First-principles data

Within DFT (r2SCAN), CdHgS3Zn in P3m1 (under biaxial strain of +2% in the (0001) plane) is found to have a lowest Γ-point phonon frequency excluding acoustic modes (imaginary reported as negative) of 29.70 cm^-1.

thiospinel Cr2MgS4 was studied in MACE-MPA-0 (machine-learned potential), where its volume equals 18.9 Å3/atom.

Within PBE+D3(BJ), HfMo2ReS8 in P3m1 (-1.5% [0001] uniaxial strain) is found to have a DOS near E_F (about ±0.4 eV) of 0.268 states/eV per atom, a spin polarization near E_F of 13.43 %, a largest atomic spin magnetic moment of 0.381 μB, an energy relative to the unstrained structure of 1.186 meV atom⁻¹ and an axial stress under uniaxial loading (tensile positive) of -1.134 GPa.

AgSc in P4/nmm was studied in PET-OMAD-S (machine-learned potential), where its volume equals 19.6 Å3/atom. Experiment gives AgSc (Pm-3m) a volume of 19.86 Å³/atom (diffraction).

Pt2NiAg2Cu7 in Pmm2 was studied in SevenNet-l3i5 (machine-learned potential), where its VRH shear modulus G equals 51.96 GPa, its E_Hill equals 140.5 GPa, its Hill-averaged Poisson ratio equals 0.352, its longitudinal sound speed in the polycrystalline material equals 4.472 km/s, its S-wave velocity of the polycrystalline material equals 2.138 km/s and its θ_D from the mean sound velocity equals 300.6 K.

CdCu2O4Sn in P-3m1 was studied in DFT (PBEsol), where its total magnetic moment per atom equals 0.07 μ_B/atom.

Within DFT (PBEsol), 2H-SiC in P63mc (-1.5% biaxial strain in the (0001) plane) is found to have a calculated VBM–CBM gap of 1.92 eV. Experimentally, unstrained SiC (2H, P63mc) has a band gap of 3.2 eV.

Within r2SCAN+rVV10, ordered PbZr0.5Ti0.5O3 in R3m is found to have a CBM effective mass of 1.35 m_e.

CdHg4S5 in I-4m2 was studied in DFT (PBE), where its E_form equals -0.22 eV atom⁻¹.

Within DFT-LDA, CrMoN2 in Cm (under biaxial strain of -1.2% in the (100) plane) (remark: doubtful: the cells may differ in a second way, such as a distortion that only some of them made, so their differences needn't come from the stated change) is found to have a DOS near E_F (about ±0.4 eV) of 0.510 states/eV per atom.

Cl6HgK2Sn in P4/mmm was studied in DFT (PBE), where its volume equals 32.4 Å3/atom.

Within PET-MAD-S 1.6+D3(BJ) (machine-learned potential), AsAl2BN4 in Cm is found to have an E_form of -0.67 eV atom⁻¹.

AlGa5N6 in P3m1 (+2.4% biaxial strain in (0001), no Poisson relaxation) was studied in DFT (PBEsol), where its calculated VBM–CBM gap equals 1.85 eV.

Within DFT-LDA, Si2Sn in P3m1 is found to have a volume of 23.6 Å3/atom.

Within DFT (r2SCAN), K2Se5Sn2 in C2/c (pressurized to 3 GPa) is found to have a volume of 27.6 Å3/atom.

Within DFT (PBE), PdTe2 in P-3m1 (-2% biaxial strain in the (0001) plane) (remark: without LO-TO splitting) is found to have a top zone-centre optical mode of 180 cm^-1.

Within hybrid DFT (HSE06), In2SeS in P-6m2 (-1.5% uniaxial strain along [11-20], other dimensions held) is found to have a calculated VBM–CBM gap of 1.25 eV.

Ni was studied in DFT (PBEsol), where its volume equals 10.4 Å3/atom. Experimentally, it has a volume of 10.94 Å³/atom (293 K, diffraction).

Within DFT (PBEsol), ordered Hf0.5Zr0.5C in R-3m (under biaxial strain of +1.6% in the (11-20) plane) is found to have a calculated VBM–CBM gap of 0.00 eV.

Within GFN1-xTB (tight binding), WMo3S8 in Pmm2 (-2% biaxial strain in the (010) plane) (remark: doubtful: it relaxed to a cell whose proportions differ from the given one's by over 8%) is found to have a m_h* (harmonic average over directions) of 1.045 m_e, an energy relative to the unstrained structure of 9.104 meV atom⁻¹ and a mean biaxial stress (tension positive) of -4.280 GPa.

CuI4In in R-3m (+3% biaxial strain in (0001), no Poisson relaxation) was studied in PBE+D3(BJ) (remark: doubtful), where its DOS near E_F (about ±0.4 eV) equals 0.855 states/eV per atom.

ordered CuIn0.5Ga0.5O2 in P2/m (uniaxial strain ∥ [100]: -3%, transverse dimensions constant) was studied in DFT (r2SCAN) (remark: doubtful), where its m_h* (harmonic average over directions) equals 1.051 m_e.

ordered Hf0.75Zr0.25N in C2/m was studied in PET-OMat-S (machine-learned potential), where its volume equals 11.8 Å3/atom.

Within DFT (r2SCAN), FeMgO2 in C2/m (remark: not the ground state) is found to have a total magnetic moment per atom of 0.00 μ_B/atom.

Within PBE+U, ordered Hf0.5Zr0.25Ti0.25S2 in I-4 is found to have a m_h* (harmonic average over directions) of 0.540 m_e.

Within MACE-MPA-0+D3(BJ) (machine-learned potential), InAlSb2 in P-4m2 (at 4 GPa) (remark: without LO-TO splitting) is found to have a top zone-centre optical mode of 326 cm^-1.

Within hybrid DFT (HSE06), a sheet of ordered W0.5Mo0.5O3 (biaxial strain ε_∥ = -2%) (remark: doubtful) is found to have an electron affinity of 7.56 eV.

2H-Ge (shear strain of +1.5% between the [1-100] and [0001] directions) was studied in Tersoff (force field), where its energy relative to the unstrained structure equals 0.851 meV atom⁻¹ and its shear stress σ_s equals 0.803 GPa.

NTi in P-6m2 was studied in DFT (PBEsol), where its volume equals 9.6 Å3/atom. Measurements on NTi (Fm-3m) find a volume of 9.49 Å³/atom (diffraction).

CdFeO4V in Pnma was studied in PBE+U, where its E_form equals -1.88 eV atom⁻¹.

Within DFT (PBEsol), LuSe in P6_3mc is found to have a volume of 28.0 Å3/atom. Experimentally, LuSe (Fm-3m) has a volume of 21.67 Å³/atom (diffraction).

Within DFT (PBEsol), ordered Hf0.75Zr0.25 in Pmm2 is found to have a volume of 21.8 Å3/atom.